First-principles data

SrCaZnP₂ (Cmc2₁), -1% biaxial strain parallel to (001) by vdW-DF → calculated band gap 1.04 eV
Fe6Co2PdNi (P4mm) by DFT-HSE06 → calculated band gap 0.00 eV
Sn₃TiTeSe₇ (Cm) by r2SCAN+D3(BJ) → calculated band gap 0.00 eV
beta-TeO2 (Pbca), at 8 GPa by DD-r2SCANH → calculated band gap 3.64 eV; vs measured: TeO2 (Pbca) at ambient pressure: optical gap = 3.7 eV (optical absorption)
FrK2AgAu2Bi2 (C2/m) by DFT-HSE06 → calculated band gap 1.28 eV
NbMoAl₆ (P4/mmm), -1.5% [001] uniaxial strain by rVV10 → calculated band gap 0.00 eV
PbSn₄Se₅ (C2/m), +1.2% biaxial strain parallel to (001) by DFT-r2SCAN → calculated band gap 0.00 eV
NbRuFeIn (F-43m), +3% biaxial strain in the (001) plane, other dimensions held by vdW-DF → calculated band gap 0.00 eV
SO₂ (Aea2), P = 2 GPa by DD-r2SCANH → calculated band gap 6.17 eV
NaBe4As2P (C2/m) by DFT-HSE06 → calculated band gap 0.67 eV
Zr₄TaC₄ (I4/m) by DFT (LDA) → calculated band gap 0.00 eV
MgZn3Hg2Te6 (C2), -0.8% biaxial strain in the (001) plane by DFT-HSE06 → calculated band gap 1.52 eV
Mg₃MoN₄ (C2/m) by HSEsol → calculated band gap 2.85 eV
Y₆ScInN₈ (P2/m), -1.5% biaxial strain parallel to (100) by DFT-HSE06 → calculated band gap 1.43 eV
Ga₄PAsBiSb (Pm) by r2SCAN0 (remark: doubtful) → calculated band gap 0.37 eV
UPtIn (P-62m), (10-10)-plane biaxial strain: +4.5%, cell clamped out of plane by DFT-PBEsol → calculated band gap 0.00 eV